Calculated properties

Y2Mn3RuGe4 [P-4m2]
functional: DFT (r2SCAN)
magnetisation: 0.20 T
spin polarisation at Fermi level: 15 %

TiCr3Ge2C2 [P3m1]
functional: DFT (r2SCAN)
magnetisation: 0.21 T
spin polarisation at Fermi level: 7 %

FeGdKO₃ [Cmcm, orthorhombic]
functional: r²SCAN+U
magnetisation: 0.34 T

BiCl₆FrMn [P312, trigonal]
functional: r²SCAN+U+rVV10
magnetisation: 0.18 T

Am₂Cs₂KO₁₄Si₄ [Cmmm, orthorhombic]
functional: DFT (r2SCAN)
magnetisation: 0.28 T
spin polarisation at Fermi level: 100 %

Hg2CuTi-type CrFe₂Ga
functional: DFT (r2SCAN)
magnetisation: 0.44 T
spin polarisation at Fermi level: -45 %
lab value: CrFe2Ga (L2_1, Fm-3m): saturation moment per atom = 0.65 μB

Sr3La [P63/mmc]
functional: DFT (r2SCAN)
magnetisation: 0.063 T
spin polarisation at Fermi level: 62 %

O₁₂P₃TaV [R3c, rhombohedral]
functional: r²SCAN+U
magnetisation: 0.051 T

TlCr(SO4)2 [P-3]
functional: r²SCAN+U
magnetisation: 0.21 T

CrNb₂S₆ [C2/m, monoclinic]
functional: r²SCAN+rVV10
magnetisation: 0.16 T
spin polarisation at Fermi level: -51 %

BeCsF₆Gd [P2₁/m, monoclinic]
functional: DFT (r2SCAN)
magnetisation: 0.60 T

Ba₂Cs₃S₆U [C2/m, monoclinic]
functional: r²SCAN+rVV10
magnetisation: 0.029 T

LiMo₃O₁₂Sr₄ [Im-3m, cubic]
functional: r²SCAN+U
magnetisation: 0.14 T

P₆Pu₅U [C2/m, monoclinic]
functional: DFT (r2SCAN)
magnetisation: 1.14 T
spin polarisation at Fermi level: 79 %

Tl3Ce3PaSe8 [R-3m]
functional: r²SCAN+rVV10
magnetisation: 0.095 T

FeMg₃₀MnO₃₂ [P4/mmm, tetragonal]
functional: r²SCAN+U
magnetisation: 0.019 T

FePt₂ [C2/m, monoclinic]
functional: DFT (r2SCAN)
magnetisation: 1.04 T
spin polarisation at Fermi level: -41 %

Co₅Fe [C2/m, monoclinic]
functional: DFT (r2SCAN)
magnetisation: 2.17 T
spin polarisation at Fermi level: -65 %

Fe₂GeMn [P4/mmm, tetragonal]
functional: DFT (r2SCAN)
magnetisation: 1.76 T
spin polarisation at Fermi level: -24 %
lab value: Fe2GeMn (hexagonal DO19, P63/mmc): saturation moment per atom = 1.212 μB (5 K, vibrating sample magnetometry)

Cu₅MnSn₂ [P4/mmm, tetragonal]
functional: DFT (r2SCAN)
magnetisation: 0.39 T
spin polarisation at Fermi level: -12 %

Hf2Fe12P7 [P-6]
functional: DFT (r2SCAN)
magnetisation: 0.015 T
spin polarisation at Fermi level: -55 %

Cu₂Fe₃O₂₄P₆Sn [P1, triclinic]
functional: r²SCAN+U
magnetisation: 0.12 T
spin polarisation at Fermi level: -9 %

Co₃O₁₆Te₂Ti₃ [Cm, monoclinic]
functional: r²SCAN+U
magnetisation: 0.13 T

FeO₁₀Pa₄ [I4/m, tetragonal]
functional: DFT (r2SCAN)
magnetisation: 0.060 T
spin polarisation at Fermi level: 75 %